First-principles data

* NbPSc (space group Pnma): r²SCAN formation energy -1.2 eV/atom
* monoclinic double perovskite CaMoO6Sr2: r²SCAN formation energy -2.9 eV/atom
* Bi3Se4 (space group R-3m): r2SCAN+rVV10 formation energy -0.3 eV/atom [measured: formation enthalpy -204.5 kJ/mol, or -0.3028 eV/atom (powder, 298 K, EMF of concentration cells)]
* Nb2Zn3Al (space group R-3m): r²SCAN formation energy -0.3 eV/atom
* barium metaplumbate (space group Imma): r²SCAN formation energy -1.9 eV/atom
* Er2CuSe (space group Cmcm): r²SCAN formation energy -1.1 eV/atom
* Mo4N3 (space group Imm2): r²SCAN formation energy -0.4 eV/atom
* Ba2Pd (space group Pnma): r²SCAN formation energy -0.4 eV/atom
* K2Ti2O5 (space group C2/m): r²SCAN formation energy -2.9 eV/atom
* Fe4O11Sr4 (space group Cmmm): r²SCAN formation energy -2.3 eV/atom
* TlV3O9 (space group C2/c): r²SCAN formation energy -2.2 eV/atom
* Cu3SiTe4 (space group I-42m): r2SCAN+rVV10 formation energy -0.1 eV/atom